Calculated properties

Experimentally, TiO2 (Pbca) has a volume of 10.72 Å³/atom (diffraction). Within PBE, brookite (titanium(IV) oxide) is found to have an average volume per atom of 11.0 Å³ per atom.
Within LDA, rhombohedral GeSc2Te4 (R-3m) is found to have a CBM effective mass of 0.77 m_0.
A 2D slab of Cl3I3PbTi (+0.8% biaxial strain in its plane) was studied in PBEsol, where its mean nearest-neighbour distance equals 2.578 Å, its height difference Δz between the highest and lowest atoms equals 2.983 Å, its shortest Cl–neighbor distance in the first coordination shell equals 2.268 Å and its first-shell Cl bond distance (max.) equals 2.268 Å.
Within PBE, rhombohedral C4Nb3Zr (R-3m) is found to have a N(E) within ~0.2 eV of E_F of 0.335 states/eV per atom.